Computed values

Formula & Space group & System & Method & V/N [Å³ per atom] & expt. \\
\hline
HfNb2Cu & P4/mmm & - & MS-PBEl & 17.3 & - \\
TaPt2Pd & Pmmn & -1.6% biaxial strain in the (001) plane & SevenNet-l3i5 (machine-learned potential) & 15.7 & - \\
Ag2CeN2 & P-3m1 & - & r2SCAN-L & 15.3 & - \\
MgAl2O4 (magnesium aluminum oxide) & R3m & -2.4% uniaxial strain along [11-20] & DFT (PBEsol) & 9.4 & unstrained MgAl2O4 (Fd-3m): volume 9.45 Å³/atom (diffraction) \\
CaFeNiSi2 & I-4m2 & - & r2SCAN+rVV10 & 14.8 & - \\
LaCrC2 & Amm2 & at 4 GPa & PET-OMat-S (machine-learned potential) & 14.0 & - \\
CFN & I4mm & - & rVV10 & 15.8 & - \\
Au2SiSe2S & Cmc21 & - & DFT (r2SCAN) & 26.3 & - \\
cubic SrTiO3 & Pm-3m & -1.2% biaxial strain in the (111) plane & SevenNet-l3i5 (machine-learned potential) & 12.1 & unstrained SrTiO3 (Pm-3m): volume 11.91 Å³/atom (diffraction) \\
Nb2Ir3Ru3 & P-3m1 & - & MS1 & 14.5 & - \\
HfMo8 & I4/mmm & - & DFT (PBEsol) & 15.8 & - \\
K2TaCl6 (potassium hexachlorotantalate(IV)) & Fm-3m & -0.5% biaxial strain in the (110) plane & DFT (r2SCAN) & 26.5 & unstrained K2TaCl6 (Fm-3m): volume 27.72 Å³/atom (293 K, diffraction) \\
MoVGaC & P-3m1 & - & DFT (PBEsol) & 12.3 & - \\
K2Mg2SbBi & P4mm & - & hybrid DFT (HSE06) & 32.8 & - \\
Sc2AgZn & Cmcm & - & DFT (r2SCAN) & 19.3 & - \\
RbYSe2 & R-3m & - & SevenNet-0 (machine-learned potential) & 31.4 & - \\